DFT results

| Compound | Symmetry | System | Functional | Remark | Result | experiment |
|---|---|---|---|---|---|---|
| C2H6* → C2H5* + H* on Mo(110) | - | - | optB88-vdW//rev-vdW-DF2 | the same calculation in rev-vdW-DF2 missed its lab check | activation energy from the adsorbed reactant 0.76 eV; apparent activation energy relative to the gas-phase reactant 0.46 eV | - |
| Si-terminated CoSi2(111): SiI2OC(CH3)(CHC(CH3)(O))* -> SiIOC(CH3)(CHC(CH3)(O))* + I* | - | - | RPBE//rev-vdW-DF2 | not checked against measurements | ΔE_rxn (species adsorbed separately) -0.27 eV | - |
| gas-phase reaction Zn(nacnac)2 → Zn(nacnac) + nacnac | - | nacnac: N,N'-dimethyl-2,4-pentanediiminato | a collision-limit estimate on ωB97M(2)//PBE0-D3(BJ) | not checked against measurements | log10(k∞,max/s⁻¹) at 200 °C -24.0; log10(k∞,max/s⁻¹) at 300 °C -16.1; log10(k∞,max/s⁻¹) at 400 °C -10.5 | - |
| Si | - | substitutional rhenium, charge state -1, free-carrier scattering neglected, defect concentration 1 × 10²⁰ cm⁻³ | r2SCAN + T-matrix and Boltzmann transport | this method missed its lab check on dopants that give free carriers | average inverse relaxation time for phonon-defect scattering at 1 THz (force-constant change ΔK only) 0.027 ns⁻¹; average inverse relaxation time for phonon-defect scattering at 1.5 THz (force-constant change ΔK only) 0.14 ns⁻¹; average inverse relaxation time for phonon-defect scattering at 2 THz (force-constant change ΔK only) 0.50 ns⁻¹; average inverse relaxation time for phonon-defect scattering at 3 THz (force-constant change ΔK only) 5.4 ns⁻¹; average inverse relaxation time for phonon-defect scattering at 4 THz (force-constant change ΔK only) 51 ns⁻¹; average inverse relaxation time for phonon-defect scattering at 6 THz (force-constant change ΔK only) 41 ns⁻¹ | - |
| gaseous MoO2(OH) | - | name: hydroxodioxomolybdenum | binary-encounter-Bethe (BEB) theory on Hartree-Fock orbitals with an ωB97M-V threshold | not checked against measurements; Hartree-Fock's electronic state may differ from DFT's | σ_max (total electron-impact ionization) 8.09 Å²; electron energy at which the ionization cross section peaks 97 eV | - |
| 2H-WSe2 | P63/mmc | vacancy of W next to a vacancy of W, 2H polytype, at the measured lattice, charge 0, atom: W with 6 Se at 2.47 to 2.55 Å, 3.2 Å from the defect | HSE06 ΔSCF on r2SCAN geometries | such values missed their lab check, which had only other elements | W 4f core-level shift relative to the perfect crystal 0.18 eV | - |
| Ca2Ni12As7 | P-6 | r2SCAN structure | r2SCAN + Boltzmann transport with a constant mean free path | not checked against measurements | transverse orbital magnetoresistance ratio averaged over three axes for field times mean free path of 100 T nm 2.7 %; transverse orbital magnetoresistance ratio averaged over three axes for field times mean free path of 1000 T nm 78 %; longitudinal orbital magnetoresistance Δρ/ρ at Bℓ = 100 T nm, averaged over three axes 1.5 %; longitudinal orbital magnetoresistance Δρ/ρ at Bℓ = 1000 T nm, averaged over three axes 30 % | - |
| isolated neutral In–Ir atom pair | - | lowest electronic state found, classical scattering, repulsive part of the potential, In projectile on a stationary Ir target, lab-frame energy | scalar-relativistic r2SCAN | not checked against measurements | nuclear stopping cross section at 160 eV 413 eV Å²; nuclear stopping cross section at 479 eV 816 eV Å²; nuclear stopping cross section at 1597 eV 1570 eV Å²; nuclear stopping cross section at 4792 eV 2670 eV Å² | - |
| metal-insulator-metal stack (amorphous Al2O3, TiN(001) electrodes, O excess of 5.2 atoms/nm²) | - | Al atom (bonded to 4 O at 1.75 to 1.92 Å; 2.8 Å from the defect's centre; 3.3 Å into the amorphous Al2O3 from the electrode's outer plane) at an O vacancy (1.9 Å into the amorphous Al2O3 from the electrode's outer plane) in a stack | LAK ΔSCF on r2SCAN geometries | atoms' shifts narrowly missed their lab check; one small model of the interface; the stack has a lower, rebuilt form; the shift's zero is unsure by a few tenths of an eV; the frozen core made Al's shifts 12% off in test molecules | Al 2p BE shift (reference: mean peak position in defect-free amorphous Al2O3, 3–5.5 Å from the metal) 0.48 eV | - |
| amorphous In-Ga-Zn oxide (In:Ga:Zn = 3:1:2) | - | O atom (bonded to 3 In and 1 Zn at 1.99 to 2.25 Å), defect-free, quenched sample 5 | r2SCAN with semicore states | such values missed their lab check; a learned potential made the glass | ¹⁷O quadrupole coupling C_Q (eQV_zz/h) 1.93 MHz | - |
| clean W(110) | - | reaction [C2H5S]* + HfCl4 → Cl* + [C2H5S]HfCl3 at a full inhibitor layer of ethanethiol (bound by EtSH → C2H5S* + ½ H2; 6.1 per nm²), slab cell with a surface area of 1.48 nm² | optB88-vdW//r2SCAN+rVV10 | not checked against measurements; from a constrained structure, not a true saddle; the top may be a constrained point on the way into the layer | E_TS − E(separated reactants) 1.74 eV | - |
| amorphous InGaZnO4 | - | O atom (bonded to 2 In and 1 Ga; 2.67 Å from the defect) at an O vacancy (charge +2; the missing O was bonded to 1 In and 3 Zn; nearest metals Zn at 2.2 Å, In at 2.2 Å, Zn at 2.4 Å, Zn at 2.5 Å and Zn at 3.3 Å) | LAK on r2SCAN geometries | such values missed their lab check; a learned potential made the glass | ¹⁷O quadrupole coupling C_Q (eQV_zz/h) 5.22 MHz | - |
| gaseous S(O)H | - | name: hydridooxosulfur | PBE0-D3(BJ)//ωB97X-D3(BJ) | this method's mean absolute error is over its lab check's limit | AEA 1.13 eV | - |
| gaseous Mo(PMe3)2 | - | name: bis(trimethylphosphine)molybdenum | ωB97M-V without VV10//ωB97X-D3(BJ) | not checked against measurements | static isotropic electronic polarizability α_iso 36.2 Å^3 | - |
| cleavage of the Si–C bond in Si(CH2SiH3)2F-CH2SiH3 (model cluster for SiC or SiCO) by aqueous F⁻ | - | 3 added explicit waters, c(etchant) = 1 mol/L, along the associative path | LC-ωPBE-D3(BJ)/SMD//B3LYP-D4 | this method missed its lab check | activation free energy at 25 °C (largest rise from the reactants or any earlier minimum) 178.8 kJ/mol; log10(k_Eyring/s⁻¹) per bond at 25 °C with 1 mol/L etchant -18.5 | - |
| the reaction SiHCl3* → SiCl3* + H* on Si-terminated NiSi2(111) | - | - | optB88-vdW//rev-vdW-DF2 | the same calculation in rev-vdW-DF2 missed its lab check | activation energy from the adsorbed reactant 0.55 eV; apparent activation energy relative to the gas-phase reactant 0.05 eV | - |
| the gas-phase dissociative ionization e⁻ + Mg(O2CH) → Mg⁺ + O2CH + 2 e⁻ | - | - | ωB97M-V//ωB97X-D3(BJ) | not checked against measurements | reaction threshold energy from thermochemistry at 0 K 11.22 eV | - |
| gas-phase dissociative electron attachment e⁻ + Zn(vinyl)2 → Zn(vinyl) + C2H3⁻ | - | - | r2SCAN-D4//ωB97X-D3(BJ) | not checked against measurements | reaction threshold energy from thermochemistry at 0 K 2.81 eV | - |
| α-cristobalite SiO2(101) with 4.9 single silanols per nm² | - | reaction O-Hf(NEt2)3* + H → O-Hf(NEt2)2(NEtCHMe)* + H2 (hydrogen abstraction by a radical; following O-H* + Hf(NEt2)4 → O-Hf(NEt2)3* + HNEt2; the grafted Hf is bonded to one O and one OH of the surface), 1.63 nm² cell | r2SCAN+rVV10 | - | zero-point vibrational contribution to the energy of reaction, from isolated reactants to isolated products -0.08 eV | - |
| hexagonal SiC (4H, P6₃mc) containing 7.6×10²⁰ N atoms/cm³ in place of 1.56% of the C atoms | - | ordered neutral k-site dopants, 4 Si neighbors, undoped-host lattice (r2SCAN), site sym. 3m, w/o SOC | r2SCAN | the same calculation in HSE06 missed its lab check; another form is close in energy, and other methods may prefer it | c-axis electron conductivity mass of the pristine host under equivalent rigid-band n-type doping 0.556 m_0; basal-plane (⊥ c) electron conductivity mass of the pristine host under equivalent rigid-band n-type doping 0.375 m_0 | - |
| CCHC(O)CHC(a) → CCHCO(a) + CHC(a) on the rhodium (211) surface | - | - | harmonic transition-state theory on rev-vdW-DF2 | this method missed its lab check on barriers | log10 of the forward rate constant in s⁻¹ at 200 °C 8.0; log10 of the forward rate constant in s⁻¹ at 300 °C 8.9; log10 of the forward rate constant in s⁻¹ at 400 °C 9.6; log₁₀(k_−1/s⁻¹), reverse step, per site with θ = 1 for each reacting adsorbate, T = 300 °C 2.0 | - |
| a 3-atom Al cluster on Ag(111) | - | lowest form found, unreacted with the surface | r2SCAN+rVV10 | this method missed its lab check | binding energy per atom relative to isolated adatoms (positive = bound) 0.50 eV; detachment energy of one atom to an isolated adatom 0.85 eV; formation energy per metal atom (reference: bulk metal) 0.59 eV; binding energy per atom relative to free atoms (positive = bound) 3.15 eV | - |
| monoclinic HfO2 | P21/c | La on Hf's site next to a vacancy of O, on the O site with 3 Hf neighbours at a mean 2.08 Å, net spin 1 μB at charge 0 and 0 μB at charge -1 | HISS | - | mass-weighted lattice relaxation ΔQ between the 0 and -1 charge states 2.85 amu^½ Å; maximum atomic displacement between charge states 0 and -1 0.16 Å | - |
| 4H-SiC (space group P6₃mc) in which In replaces 6.25% of the C atoms (3.0×10²¹ cm⁻³) | - | neutral dopants periodically arranged on hexagonal sites (4 Si neighbors, symmetry 3m), undoped lattice constants from r2SCAN, SOC omitted | HSE06 on r2SCAN geometries | not checked against measurements; another form is close in energy, and other methods may prefer it | magnetic moment per dopant atom 0.56 μB; magnetisation projected onto the In atom 0.10 μB; magnetic moment on the atoms neighboring In 0.08 μB | - |
| reaction WHCl4(g) + e⁻ → WHCl3(g) + Cl⁻(g) | - | - | B2GP-PLYP-D3(BJ)//ωB97X-D3(BJ) | not checked against measurements | reaction threshold energy from thermochemistry at 0 K -0.52 eV | - |
| bare Ir(111) | - | Cl atom (in ClP; bonded to P) of reacted PCl3 (split into ClP (on Ir) and 2 × Cl (on Ir)), coverage 0.98 per nm² | PBEsol ΔSCF on r2SCAN+rVV10 geometries | not checked against measurements; other products may be lower | Cl 2p3/2 core-electron binding energy shift (ΔCEBE) relative to Cl bound to P in an isolated PCl3 molecule once the adsorbate-free substrate's work function is added -1.85 eV | - |
| isolated neutral Tc–Bi atom pair | - | head-on approach along the lowest potential curve found, at the stated c.m. energy | scalar-relativistic CCSD(T) | not checked against measurements; lacks spin-orbit coupling, which matters here | minimum approach distance at an energy of 1 eV 2.078 Å; minimum approach distance at an energy of 3 eV 1.978 Å; minimum approach distance at an energy of 100 eV 1.273 Å | - |
| gaseous Ti(NH2) | - | name: amidotitanium | binary-encounter-Bethe (BEB) theory on Hartree-Fock orbitals with an ωB97M-V threshold | not checked against measurements; Hartree-Fock's electronic state may differ from DFT's | σ_max (total electron-impact ionization) 7.49 Å²; electron energy at which the ionization cross section peaks 61 eV | - |
| alpha-Al2O3 | R-3c | B on Al's site | HSE06 | a charge may not be stable; the carriers may be the host's own; the host's gap may be too narrow | (+2/+3) charge transition level above the VBM 0.22 eV; (+2/+3) charge transition level below the CBM 7.89 eV; (+1/+2) charge transition level above the VBM 0.33 eV; (+1/+2) charge transition level below the CBM 7.78 eV | - |
| TiSi2 | Cmcm, no. 63 | silicon on the titanium site | PBEsol + defect scattering theory | not checked against measurements | Δρ_0,avg/c in the dilute limit 40.2 μΩ cm per at.% | - |
| clean monoclinic WO3(001) | - | ordered monolayer of the alcohol C10H5F17O (R-OH → RO* + H*, R = 1H,1H,2H,2H-perfluorodecyl, H* on a surface anion), 2-molecule cell, 3.69 molecules/nm² | rev-vdW-DF2 | this kind of calculation missed its lab check; such changes were mostly too negative; protons moved, so the layer isn't quite the equation's product | change in work function after coating, taken as the vacuum-level step with band bending neglected -0.40 eV | - |
| Cu | Fm-3m, no. 225 | - | PBEsol | - | volume per atom 11.3 Å3/atom | volume 11.81 Å³/atom (diffraction) |